cubic Ba2IrO6 (Fm-3m) by mBEEF -> theoretical band gap 0.0 eV
orthorhombic ordered Cd0.8Zn0.2S0.8Se0.2 (Imm2), (100) slab, 8.1 Å thick layer by HISS+SOC -> theoretical band gap 2.9 eV
tetragonal Ti4Fe (I4/m), (100) slab, 10.6 Å thick layer by hybrid DFT (HSE06) -> theoretical band gap 0.0 eV
trigonal SrCa2N2 (P-3m1), (11-20) slab, 5.9 Å thick layer by hybrid DFT (HSE06) -> theoretical band gap 1.1 eV
orthorhombic ordered Ba0.5Sr0.5Al (Cmcm), (110) slab, 4.4 Å thick layer by DFT (r2SCAN) -> theoretical band gap 0.0 eV
TiSnPtS6 (Cm), sheet, 2 layers by r2SCAN+SOC -> theoretical band gap 1.1 eV
rhombohedral ordered AlP0.5Sb0.5 (R-3m) by DFT (LDA) -> theoretical band gap 0.0 eV
tetragonal Ge (P43212), (100) slab, H-terminated 5.9 Å slab by LAK -> theoretical band gap 1.9 eV
hexagonal MgYPd (P-62m), (10-10) slab, 6.4 Å thick layer by hybrid DFT (HSE06) -> theoretical band gap 0.0 eV
tetragonal CaY4Rh5 (P4/mmm), (101) slab, 10.0 Å thick layer by hybrid DFT (HSE06) -> theoretical band gap 0.0 eV
monoclinic InAl5As6 (C2), (100) slab, 6.1 Å thick layer by HSEsol -> theoretical band gap 1.1 eV
trigonal MgZn2O3 (P-3m1), (11-20) slab, 9.0 Å thick layer by DFT (LDA) -> theoretical band gap 0.7 eV [experiment: MgZn2O3 (alloy, P63mc): band gap = 3.99 eV (film, optical transmission)]
orthorhombic Cu9Al2In (Immm) by hybrid DFT (HSE06) -> theoretical band gap 0.0 eV
rhombohedral Cs3Rb2CuSb2 (R-3m) by WC -> theoretical band gap 0.8 eV
tetragonal SrAg2SbAs (P4/nmm), (100) slab, 11.5 Å thick layer by HISS -> theoretical band gap 0.0 eV
tetragonal TiWN (I41md) by hybrid DFT (HSE06) -> theoretical band gap 0.0 eV